DFT results

Ta4TiSc3C8 (space group #166) by r2SCAN -> bulk elastic modulus 257 GPa
Bi2CaSe4 (space group #74) by r2SCAN -> bulk elastic modulus 41 GPa
ReNbO6 (space group #2) by r2SCAN+rVV10 -> bulk elastic modulus 68 GPa
Cs2RbIn2AlSe6 (space group C2) by r2SCAN+rVV10 -> bulk elastic modulus 24 GPa
NiAs-type MgS (space group P63/mmc) by r2SCAN -> bulk elastic modulus 79 GPa; vs lab value: MgS (Fm-3m): bulk modulus = 78.9 GPa (powder, high-pressure equation of state)
Al2RuCo (space group #225) by r2SCAN -> bulk elastic modulus 184 GPa
InBi8Se12 (space group #164) by r2SCAN+rVV10 -> bulk elastic modulus 30 GPa
Sc2NiAl8 (space group P4/mmm) by r2SCAN -> bulk elastic modulus 101 GPa
TaSr2N3 (space group #36) by r2SCAN -> bulk elastic modulus 91 GPa
Ga9As8N (space group #1) by r2SCAN -> bulk elastic modulus 78 GPa
Hf3LiN4 (space group #166) by r2SCAN -> bulk elastic modulus 166 GPa
CoWSi (space group #40) by r2SCAN -> bulk elastic modulus 304 GPa